First-principles data

When magnesium indium selenide (I4̄2m, tetragonal) is calculated with PBEsol (remark: doubtful), the orientationally averaged electronic relative permittivity ε_r,∞ is 7.315 and the n_∞ (orientational average) is 2.705.
When Rb₂AuCl (Cmcm, orthorhombic) is calculated with HSE06, the lowest ω_opt(Γ) (< 0 if imaginary) is 24.72 cm⁻¹.
When CsKRb₂Mg₄P₄ (I4mm, tetragonal) ((100) biaxial strain, ε = -1%) is calculated with r2SCAN, the strain energy is 1.111 meV atom⁻¹ and the average in-plane stress (tensile positive) is -0.683 GPa.
When In7P6As (R3m) is calculated with PET-MAD-S 1.6 (machine-learned potential), the heat of formation is -0.37 eV/atom.
When Sc₂NiAl (P4/mmm, tetragonal) is calculated with PBEsol, the average volume per atom is 17.1 Å^3/atom.
When cobalt phosphoselenide (Pmn2₁, orthorhombic) is calculated with MACE-MPA-0 (machine-learned potential) (remark: without LO-TO splitting), the highest phonon wavenumber at q = 0 (without LO–TO splitting) is 342 cm⁻¹.
We ran MACE-MPA-0 (machine-learned potential) on CaCu₄Bi₂ (R3̄m, rhombohedral) and found that its lowest ω_opt(Γ) (< 0 if imaginary) is 33.26 cm⁻¹.
When Na2ZnO2 (I4/mmm) is calculated with PBEsol, the electron effective mass m* is 0.48 m_e.
We ran r2SCAN on Hg2SnGeAs4 (I-42m) and found that its length of lattice vector a is 5.927 Å, its lattice parameter c is 12.29 Å, its ρ is 6.862 g/cm³ and its avg. NN distance r_NN is 2.539 Å.
We ran rVV10 on Sb₃P (P1̄, triclinic) and found that its heat of formation is 0.09 eV/atom.
When MgHg₂WN₄ (I4̄2m, tetragonal) is calculated with vdW-DF-cx, the calculated bandgap energy is 0.29 eV.
We ran HSE06 on B3NP2 (Imm2) and found that its calculated minimum direct band gap is 1.981 eV.
When Ti₃InN (Pm3̄m, cubic) is calculated with LDA, the average volume per atom is 13.9 Å^3/atom.
We ran r2SCAN on Y4In3GaSe2 (Pm) and found that its electronic DOS in a window of about ±0.2 eV centered on the Fermi energy is 0.214 states/eV per atom.
We ran MACE-MPA-0 (machine-learned potential) on ScInBiO2 (I4mm) (-2.4% biaxial strain in the (001) plane) (remark: without LO-TO splitting) and found that its highest phonon wavenumber at q = 0 (without LO–TO splitting) is 572 cm⁻¹.
When Ba₃SrCa₂S₆ (Cm, monoclinic) is calculated with optB86b-vdW (remark: doubtful: it includes the strain energy of another functional's geometry), the heat of formation is -2.30 eV/atom.
When RbOsF₆ (R3̄m, rhombohedral) is calculated with SCAN, the largest on-site spin moment is 2.172 Bohr magnetons.
We ran LDA on RuRh₂Pt (I4̄m2, tetragonal) and found that its lowest ω_opt(Γ) (< 0 if imaginary) is 172.9 cm⁻¹.
We ran r2SCAN on Na₂BeGeSe₃S (P1, triclinic) ((001) biaxial strain, ε = +1.5%) and found that its strain energy is 2.745 meV atom⁻¹ and its average in-plane stress (tensile positive) is 1.145 GPa.
We ran HISS on AlPt (Pmma, orthorhombic) (in the unit cell of CoPt) and found that its electronic DOS in a window of about ±0.4 eV centered on the Fermi energy is 0.230 states/eV per atom.
We ran PBEsol on ilmenite-type MnNiO3 (R-3) (remark: without LO-TO splitting) and found that its highest phonon wavenumber at q = 0 (without LO–TO splitting) is 638 cm⁻¹.
When anatase-type tin(IV) oxide (I4₁/amd, tetragonal) is calculated with SCAN, the energy per atom referenced to the Cc structure is -426.6 meV atom⁻¹.
When In₃GaP₃As (Cm, monoclinic) is calculated with HSE06 (remark: without LO-TO splitting), the highest phonon wavenumber at q = 0 (without LO–TO splitting) is 354 cm⁻¹.
When silver aluminum disulfide (P3m1, trigonal) ((112̄0) biaxial strain, ε = -1.6%) is calculated with HSE06, the calculated minimum direct band gap is 3.142 eV, the strain energy is 5.131 meV atom⁻¹ and the average in-plane stress (tensile positive) is -2.802 GPa. Experiment gives unstrained AgAlS2 (I-42d) a band gap of 3.13 eV (single crystal, room-temperature gap).
When BeCu₂Br₄ (I4̄2m, tetragonal) is calculated with GFN1-xTB (tight binding), the c33 is 41.72 GPa, the c44 is 14.82 GPa, the maximum zone-centre phonon frequency ω_max of the modelled cell is 520.1 cm⁻¹, the Poisson's ratio (Hill) is 0.324, the longitudinal sound velocity v_l (polycrystalline) is 3.038 km/s and the polycrystalline transverse sound velocity is 1.552 km/s.
We ran SevenNet-0 (machine-learned potential) on NaLi₃Sr₂O₄ (Cm, monoclinic) and found that its average volume per atom is 13.3 Å^3/atom.
We ran r2SCAN on YAgS₂ (Pmm2, orthorhombic) and found that its electronic DOS in a window of about ±0.2 eV centered on the Fermi energy is 0.078 states/eV per atom.
We ran PBEsol+D3 on MgCd₃Se₂Te₂ (Cmm2, orthorhombic) and found that its reciprocal of the direction-averaged inverse hole effective mass is 0.240 m_e.
We ran r2SCAN on Zn4SSe2Te (P4/mmm) and found that its electronic DOS in a window of about ±0.2 eV centered on the Fermi energy is 0.182 states/eV per atom.
We ran HSE06 on Zr₄RhCu (Cmmm, orthorhombic) and found that its electronic DOS in a window of about ±0.2 eV centered on the Fermi energy is 0.438 states/eV per atom.
When Cd₅HgZn₂S₈ (P3m1, trigonal) is calculated with PBEsol, the electron effective mass m* is 0.11 m_e.
When InSc3N2As2 (P3m1) is calculated with PET-MAD-S 1.6 (machine-learned potential), the lowest ω_opt(Γ) (< 0 if imaginary) is 20.73 cm⁻¹.